{"compound": "Ag₅Sn", "space_group": "P2/m, monoclinic", "method": "PET-OMAD-S (machine-learned potential)", "volume [Å³ per atom]": 18}
{"compound": "HfPdCu₄", "space_group": "F4̄3m, cubic", "method": "DFT-r2SCAN", "volume [Å³ per atom]": 13}
{"compound": "LaAu₂Si₂", "space_group": "Fmmm, orthorhombic", "method": "DFT-PBEsol", "volume [Å³ per atom]": 19, "experiment": "LaAu2Si2 (I4/mmm): volume 19.15 Å³/atom (diffraction)"}
{"compound": "AlVCl₆", "space_group": "R3̄, rhombohedral", "method": "PET-OMat-S (machine-learned potential)", "volume [Å³ per atom]": 21}
{"compound": "CdSnAsSb", "space_group": "R3m, rhombohedral", "method": "PET-OMat-S (machine-learned potential)", "volume [Å³ per atom]": 33}
{"compound": "Cd₃ZnS₃Te", "space_group": "P3m1, trigonal", "system": "-1.5% biaxial strain in the (0001) plane", "method": "r2SCAN+D4", "volume [Å³ per atom]": 25}
{"compound": "MgHgO₂", "space_group": "R3̄m, rhombohedral", "system": "at 16 GPa", "method": "DFT-r2SCAN", "volume [Å³ per atom]": 12}
{"compound": "Ca₂SnSe₂S₂", "space_group": "Pbam, orthorhombic", "method": "HISS", "volume [Å³ per atom]": 24}
{"compound": "FePd₃", "space_group": "I4/mmm, tetragonal", "method": "SevenNet-l3i5 (machine-learned potential)", "volume [Å³ per atom]": 15}
{"compound": "infinite-layer SrCuO₂", "system": "+3.6% uniaxial strain along [110]", "method": "DFT-PBEsol", "volume [Å³ per atom]": 13}
{"compound": "Mn₃N", "space_group": "P6₃22, hexagonal", "method": "DFT-r2SCAN", "remark": "not the ground state", "volume [Å³ per atom]": 12}
{"compound": "Ba₂SrCu₃O₆", "space_group": "C2/m, monoclinic", "system": "+0.8% biaxial strain in the (100) plane", "method": "PET-OMAD-S (machine-learned potential)", "volume [Å³ per atom]": 14}
{"compound": "Mg₂Hg₂ZnSe₅", "space_group": "R3m, rhombohedral", "method": "DFT-PBEsol", "volume [Å³ per atom]": 26}
{"compound": "HfZr₂C₂", "space_group": "C2/m, monoclinic", "method": "r2SCAN+SOC", "volume [Å³ per atom]": 15}
{"compound": "LaAg₅", "space_group": "P6/mmm, hexagonal", "method": "r2SCAN+D3(BJ)", "volume [Å³ per atom]": 21}
{"compound": "zinc-blende HgSe", "space_group": "F-43m", "method": "WC", "volume [Å³ per atom]": 29, "experiment": "volume 28.07 Å³/atom (diffraction)"}
{"compound": "Pb₆SeSTe₄", "space_group": "C2/m, monoclinic", "method": "DFT (LDA)", "volume [Å³ per atom]": 30}
{"compound": "CsAgAlF₆", "space_group": "C2, monoclinic", "method": "DFT-HSE06", "volume [Å³ per atom]": 19, "experiment": "CsAgAlF6 (Pnma): volume 15.37 Å³/atom (diffraction)"}
{"compound": "Hg₂Mn₃S₂Te₃", "space_group": "R3m, rhombohedral", "method": "PET-OMat-S (machine-learned potential)", "remark": "not the ground state", "volume [Å³ per atom]": 30}
{"compound": "BaSr3Sb2O", "space_group": "I4mm", "method": "SevenNet-0 (machine-learned potential)", "volume [Å³ per atom]": 33}
{"compound": "Cd2Zn2SSe3", "space_group": "Amm2", "method": "r2SCAN-L", "volume [Å³ per atom]": 25}
{"compound": "ZrTi₂Pt₃Si₃", "space_group": "P3m1, trigonal", "system": "+1% biaxial strain in the (0001) plane", "method": "PET-OMat-S (machine-learned potential)", "volume [Å³ per atom]": 18}
{"compound": "Ba₂AlNbO₆", "space_group": "Fm3̄m, cubic", "system": "+1% uniaxial strain along [111]", "method": "MACE-MPA-0 (machine-learned potential)", "volume [Å³ per atom]": 13}
{"compound": "Ta₄W₃Al", "space_group": "Pmmm, orthorhombic", "method": "DFT-r2SCAN", "volume [Å³ per atom]": 17}
{"compound": "Nb2VRh", "space_group": "Ama2", "method": "DFT-r2SCAN", "volume [Å³ per atom]": 16}
{"compound": "CsKBaMnBr₆", "space_group": "P3m1, trigonal", "method": "DFT-PBEsol", "volume [Å³ per atom]": 39}
{"compound": "MgCd₃Hg₂S₆", "space_group": "P3m1, trigonal", "system": "-0.8% uniaxial strain along [11-20]", "method": "DFT-PBEsol", "volume [Å³ per atom]": 25}
{"compound": "Ir₂Cu₂Pt", "space_group": "C2/m, monoclinic", "method": "HSE03", "volume [Å³ per atom]": 14}
{"compound": "LiInMn₂Sn₂", "space_group": "Imma, orthorhombic", "method": "DFT-PBEsol", "volume [Å³ per atom]": 19}
{"compound": "MgCdSeS", "space_group": "I4₁md, tetragonal", "method": "DFT-r2SCAN", "volume [Å³ per atom]": 20}
{"compound": "ZrVC", "space_group": "C2/m, monoclinic", "method": "DFT-r2SCAN", "volume [Å³ per atom]": 14}
{"compound": "Ca₃N₂", "space_group": "P3̄m1, trigonal", "method": "DFT-r2SCAN", "volume [Å³ per atom]": 17}